First-principles data

| Formula | Symmetry | Case | Theory | Remark | Result | measured |
|---|---|---|---|---|---|---|
| Ba₂Sn₃O₈ | C2/m, No. 12 | - | N12 | - | calculated energy band gap 2.5 eV | - |
| RhAsTe(001) surface | P2₁3, No. 198 | slab thickness = 15.4 Å | PBEsol | - | surface energy per unit area 1.1 J/m2 | - |
| In₆NP₅ | Pmm2, No. 25 | Sn_In defect (site 4 of 4), 1 of 12 replaced | r²SCAN | doubtful | substitution energy E_sub 0.9 eV | - |
| Ca₂MgPAs(110) surface | Cmc2₁, No. 36 | slab thickness = 12.2 Å | r²SCAN | - | surface energy per unit area 1.1 J/m2 | - |
| In₂TeSe | R3̄m, No. 166 | Cl_Se defect, 1 of 7 replaced | r²SCAN | - | substitution energy E_sub -0.3 eV | - |
| Y₂Ir₄GeSi₃ | P4̄m2, No. 115 | V_Ir× defect (site 1 of 3), 30-site supercell | PBEsol | - | density of states N(E) averaged over approximately EF ± 0.4 eV 0.493 states/eV per atom | - |
| La₁₂Y₃Sc | P4/mmm, No. 123 | - | LDA | - | density of states N(E) averaged over approximately EF ± 0.4 eV 1.449 states/eV per atom | - |
| β-Zn₂V₂O₇ | - | - | PBEsol | - | calculated energy band gap 1.9 eV | - |
| Sc₂C | P3̄m1, No. 164 | P_C defect, 1 of 9 replaced | r²SCAN | - | density of states N(E) averaged over approximately EF ± 0.4 eV 0.768 states/eV per atom | - |
| Sb2VO5 | P-1 | Bi substituting for Sb, 1 in 8 | PBEsol | - | calculated widest gap in the density of states around EF 1.699 eV; calculated gap between the highest occupied and lowest unoccupied levels 0.653 eV | - |
| red lead (Pb₃O₄) | - | P_Pb defect (6-fold site), 1 of 12 replaced | TASK | - | calculated widest gap in the density of states around EF 0.769 eV; calculated gap between the highest occupied and lowest unoccupied levels 0.000 eV | undoped Pb3O4 (P42/mbc): band gap 2.1 eV (powder, optical) |
| Li₂Nb₂Se₃S(112̄0) surface | P3m1, No. 156 | slab thickness = 5.2 Å | PBEsol | doubtful: the cell isn't fully relaxed | electron work function 4.5 eV | - |